Formula  Space group  Case  Theory  Remark  Theoretical band gap [eV]  measured
Pb2Sn2SSe3  No. 99  -  HSE06  -  0.00  -
Pb5SnS5Te  No. 156  -1% (0001) biaxial strain  HSE03  -  0.18  -
Ba2ScBiO6  P4/mmm  P4/mmm order with 33% unlike pairs  r2SCAN  -  0.00  -
ordered CaTe0.5Se0.5  No. 123  -  LDA  -  0.00  -
Mo2SnSe6  No. 8  -1.6% (001) biaxial strain  r2SCAN+D3(BJ)  -  0.00  -
AgNCO  No. 63  at p = 2 GPa  rev-vdW-DF2  -  1.66  AgNCO (Cmcm) at ambient pressure: optical gap 4.0 eV (optical)
CoPtNi2Ag4  No. 107  -  HISS  -  0.00  -
Sr2SBr2  No. 166  -  DD-RSH-CAM  -  5.80  -
CsMnF6  No. 166  in the CsReF6 lattice  mTASK  -  0.00  -
L12 UAl3  -  +2.25% uniaxial strain parallel to [001]  HSEsol  not the ground state  0.00  unstrained UAl3 (Pm-3m): band gap 0 eV (a metal, no gap)
CsKUBr6  No. 216  -  PBEsol+SOC  doubtful  0.00  -
Zr2WAu  No. 123  -  AM05  -  0.00  -
PbHg2S2Se  C2  on the lattice of CdHg2S2Se  HSE06  -  1.37  -
B-Nb2O5  No. 15  -  GW (G0W0@r2SCAN)  -  3.93  Nb2O5 (orthorhombic, Pbam): band gap 3.5 eV
In3N2Sb  No. 157  +2% strain along [0001], no Poisson relaxation  vdW-DF2  -  0.00  -
Lu2S3  No. 166  -  HSE06+D3  -  3.13  Lu2S3 (corundum, R-3c): band gap 3.18 eV
C14H18Au2Cl4N2  C2/m  +1.5% biaxial strain in the (001) plane, other dimensions held  LDA  -  1.56  -
CdSnO3  R-3  at 10 GPa  HSE06  -  3.12  CdSnO3 (ilmenite, R-3) at ambient pressure: band gap 3.07 eV
ScBi3Ru2O9  No. 12  at p = 5 GPa  PBEsol  -  0.00  -
ZrCrIr6  No. 123  in the VCrIr6 lattice  HSE06  -  0.00  -
NiS2  No. 186  -2.4% uniaxial strain parallel to [11-20]  HSE06+D3(BJ)  -  0.00  unstrained NiS2 (pyrite, Pa-3): band gap 0.3 eV
Ir2Rh4Al3Ga3  No. 47  +2.4% strain along [100], no Poisson relaxation  r2SCAN  -  0.00  -
GeC  No. 194  -1.2% uniaxial strain parallel to [0001]  LDA  doubtful: the gap is so narrow that the bands may be crossed or inverted  0.10  -
GdIn4  No. 11  -  HSEsol  -  0.00  -